Computed values

Crystal	Space group	System	Method	Volume per atom [A^3/atom]	measured
CuO6Si2Sr	P-1	-	DFT (r2SCAN)	13.3	-
MgFeF6	Cmmm	-	r²SCAN+U	12.3	-
EuThIr4	F-43m	-	DFT (r2SCAN)	18.6	-
EuHgPb	P63mc	-	r²SCAN+rVV10	28.4	-
W2Mo2TcN3	P3m1	-	DFT (PBEsol)	11.2	-
VPt3	Pm-3m	no spin	DFT (PBE)	15.0	VPt3 (Pm-3m): volume 14.59 Å³/atom (diffraction)
BiCrF8	C2/c	-	r²SCAN+U	18.1	-
AuC4Li3	C2/m	-	DFT (r2SCAN)	14.0	-